First-principles data

* InAlSb2 (R3m): DFT (r2SCAN) volume per atom 32.3 Å³ per atom
* Ge5Sn7 (#156): PW91 volume per atom 31.7 Å³ per atom
* Ga5AlN6 (#156): DFT-PBE volume per atom 11.6 Å³ per atom
* SiSn (#44): MACE-MPA-0 (machine-learned potential) volume per atom 27.3 Å³ per atom
* Ce2GaSb4As (#107), (001) biaxial strain, ε = -3.6%: DFT-PBEsol volume per atom 22.9 Å³ per atom
* Mg2CdZnO4 (#160), under an applied pressure of 1.5 GPa: DFT-PBE volume per atom 10.6 Å³ per atom
* CaCO3 (#62), (001) biaxial strain, ε = -0.8%: PET-OMat-S (machine-learned potential) volume per atom 12.8 Å³ per atom [observed: unstrained CaCO3 (Pnma): volume 11.35 Å³/atom (diffraction)]
* Sn3GeSi2N8 (Imm2), -0.8% biaxial strain in the (010) plane: PET-OMAD-S (machine-learned potential) volume per atom 10.8 Å³ per atom
* ScVBr6 (#162), +2% uniaxial strain parallel to [1-100]: rVV10 volume per atom 29.8 Å³ per atom
* NiAg2Al5 (#25): EAM (force field) (remark: doubtful: it relaxed to a cell whose proportions differ from the given one's by over 8%) volume per atom 16.1 Å³ per atom
* AlGaS3 (R32): DFT-PBEsol volume per atom 17.5 Å³ per atom
* TaNbP2 (#44), (001) biaxial strain, ε = +2%: rev-vdW-DF2 volume per atom 16.3 Å³ per atom
* MgZnO2 (#8): MACE-MPA-0+D3(BJ) (machine-learned potential) volume per atom 12.0 Å³ per atom
* CaSrTi2O6 (#25), (001) biaxial strain, ε = -1%: PET-OMat-S (machine-learned potential) volume per atom 12.4 Å³ per atom
* Ge3Si3N8 (#9), (100) biaxial strain, ε = +1%: DFT-PBE volume per atom 11.9 Å³ per atom
* Sn5Si9 (#160): PET-OMAD-S (machine-learned potential) volume per atom 24.8 Å³ per atom
* B2 ScAg (#221): DFT-PBEsol volume per atom 19.4 Å³ per atom [observed: volume 19.86 Å³/atom (diffraction)]
* FeMoAs2 (Pmn21), -3% biaxial strain in the (100) plane: DFT-PBE volume per atom 15.0 Å³ per atom
* Ti4Co7Ge3Si3 (#160), (0001) biaxial strain, ε = -3%: PET-OMat-S (machine-learned potential) volume per atom 12.3 Å³ per atom
* B2 AlIr: DFT-PBEsol volume per atom 13.4 Å³ per atom
* Fe3Co4Pt5 (#47): EAM (force field) volume per atom 12.5 Å³ per atom
* TiMoN (#156): TPSS volume per atom 12.2 Å³ per atom
* GaB2N2Sb (#156): PET-OMat-S (machine-learned potential) volume per atom 12.0 Å³ per atom
* Be12Pt (#139): DFT (r2SCAN) volume per atom 8.4 Å³ per atom
* Mn2SnMoO7 (#8), (001) biaxial strain, ε = +2%: DFT (LDA) volume per atom 13.6 Å³ per atom
* CuGaW2O8 (#3), (001) biaxial strain, ε = +1.5%: DFT-PBEsol volume per atom 10.8 Å³ per atom
* InGa3Al3N7 (Cm): DFT-PBEsol volume per atom 11.5 Å³ per atom
* CuAu-ordered Ga2AsSb (#115): DFT-PBEsol volume per atom 25.7 Å³ per atom
* Cd2AsCl (R-3m), at 4 GPa: PET-OMat-S (machine-learned potential) volume per atom 22.7 Å³ per atom
* Ni: DFT-PBEsol volume per atom 10.4 Å³ per atom [observed: volume 10.94 Å³/atom (293 K, diffraction)]
* AgIn4 (#187): SevenNet-l3i5 (machine-learned potential) volume per atom 25.4 Å³ per atom
* AlNbO4 (#65), (010) biaxial strain, ε = +2.4%: MACE-MPA-0 (machine-learned potential) volume per atom 11.0 Å³ per atom